Experiment gives LuPO4 (I41/amd) a formation enthalpy of -1956 kJ/mol (powder, 298.15 K, oxide-melt solution calorimetry). DFT-HSE06 predicts that zircon-type LuPO4 has a formation energy per atom of -3.1 eV atom⁻¹. In experiments on TiKO2F (cubic perovskite, Pm-3m), the density is 3.68 g/cm³ (X-ray density). r2SCAN+rVV10 predicts that tetragonal TiKO2F (P4/mmm, No. 123) has a density ρ of 3.80 g/cm³ and a cohesive energy E_c of 5.62 eV atom⁻¹. DFT-PBE gives monoclinic NbFeCa2O6 (P21/c, No. 14) a V/N of 12 Å^3/atom. DFT-PBE predicts that TlCoS2 (R-3m) has a density ρ of 7.09 g/cm³, a cohesive energy E_c of 3.61 eV atom⁻¹ and a N(E_F) of 0.58 per eV per atom. DFT-HSE06 predicts that Cs2CuP (Cmcm) has a computed minimum direct band gap of 1.84 eV. diffusion Monte Carlo on cohesion (with LDA's fixed nodes, against r2SCAN) predicts that orthorhombic perovskite MgNaF3 has a change in cohesive energy on going from DFT to diffusion QMC of 0.02 eV atom⁻¹. DFT-HSE06 predicts that orthorhombic HfK2F6 (Cmcm, No. 63) has a computed band gap E_g of 9.2 eV. In the lab, TlSb (Pm-3m) shows a volume of 28.76 Å³/atom (diffraction). DFT-r2SCAN predicts that TlSb (F-43m) has a V/N of 38 Å^3/atom. DFT (LDA) gives Y2RuZn3 (R-3m) (compare: mixture) a volume in the local-density approximation of 17.04 Å^3/atom and a LDA formation energy of -0.409 eV atom⁻¹. DFT-r2SCAN predicts that monoclinic Co2ZnO3 (Cc, No. 9) has a formation energy per atom of -1.3 eV atom⁻¹. r2SCAN+D4 predicts that orthorhombic GeNCl (Pmmn, No. 59) has a V/N of 16 Å^3/atom. DD-r2SCANH with spin-orbit coupling gives trigonal TiLaBO5 (P31, No. 144) a minimum direct energy gap less the fundamental gap with the dielectric-dependent hybrid DD-r²SCANH of 0.02 eV. DFT-r2SCAN gives cubic Bi4Ni3Hf3 (I-43d, No. 220) a net magnetization of 0.0 μB per atom. r2SCAN+rVV10 predicts that orthorhombic Mo2Cl3F3 (Cmcm, No. 63) has a net magnetization of 0.0 μB per atom. DFT-r2SCAN gives rhombohedral Ni3Fe2RbAs2 (R-3m, No. 166) a density ρ of 6.35 g/cm³, a cohesive energy E_c of 3.97 eV atom⁻¹ and a N(E_F) of 0.56 per eV per atom. DFT-HSE06 predicts that tetragonal Mn2TlNaO8 (I-4, No. 82) has a computed band gap E_g of 1.8 eV. r2SCAN+rVV10 predicts that cubic TlCs2IO6 (Fm-3m, No. 225) has a V/N of 16 Å^3/atom. DFT-r2SCAN predicts that Ba2Fe2OTe2F2 (I4/mmm) has a density ρ of 6.00 g/cm³, an energy above the lowest-energy combination of other phases of 91 meV atom⁻¹ and a cohesive energy E_c of 4.63 eV atom⁻¹. DFT-PBE gives triclinic Fe2CdSiO6 (P-1, No. 2) a highest magnetic moment on any atom of 3.43 μ_B, a magnetization of 0.00 T and a FM stabilisation energy against the most favourable competing order of -331 meV per magnetic atom. DFT-r2SCAN gives monoclinic SrSiN2 (P21/c, No. 14) a density ρ of 4.33 g/cm³, an energy above the lowest-energy combination of other phases of -90 meV atom⁻¹ and a cohesive energy E_c of 5.40 eV atom⁻¹. DFT-r2SCAN gives monoclinic IrNi2Re2 (P21/m, No. 11) a shear modulus G of 126 GPa and a modulus of elasticity in tension of 335 GPa. In experiments on CaF2 (Fm-3m), the cohesive energy is 5.41 eV per atom. In experiments on CaF2 (cubic, Fm-3m), the density is 3.18 g/cm³ (293 K). DFT-PBE gives orthorhombic CaF2 (Fddd, No. 70) a density ρ of 3.05 g/cm³, an energy above the lowest-energy combination of other phases of 295 meV atom⁻¹ and a cohesive energy E_c of 5.03 eV atom⁻¹. DFT-r2SCAN gives Sr3FeRu2O9 (P4/mmm) a net magnetization of 0.6 μB per atom. DFT-HSE06 predicts that Be4GaNTe4 (I-4) has a computed band gap E_g of 2.4 eV. r2SCAN+rVV10 predicts that trigonal Cr2Mn2NiSe6 (P-3m1, No. 164) (remark: the magnetic order is undecided) has a net magnetization of 1.3 μB per atom. DFT-PBE predicts that orthorhombic PtK2As2 (Cmcm, No. 63) (no spin) has a density ρ of 4.82 g/cm³ and a cohesive energy E_c of 3.15 eV atom⁻¹. r2SCAN+U+rVV10 predicts that orthorhombic FeBr2F (Immm, No. 71) has a density ρ of 4.38 g/cm³ and an energy above the lowest-energy combination of other phases of 13 meV atom⁻¹. DD-r2SCANH with spin-orbit coupling gives tetragonal W2TlNaO8 (I-4, No. 82) a computed band gap E_g of 3.1 eV. DFT-r2SCAN gives ZrTiFe2Co4 (P4/mmm) a formation energy per atom of -0.2 eV atom⁻¹. Measurements on TiCl3 (phase not stated) find a formation enthalpy of -172.3 kcal/mol, or -1.868 eV/atom (298 K, reduction equilibria). r2SCAN+U+rVV10 predicts that orthorhombic TiCl3 (Fddd, No. 70) has a formation energy per atom of -1.9 eV atom⁻¹. DFT-r2SCAN predicts that Cu2MgTiO4 (P2/m) (no spin) has an incompressibility of 151 GPa. DFT-HSE06 predicts that hexagonal Al2SrP2 (P63/mmc, No. 194) has a computed band gap E_g of 0.7 eV.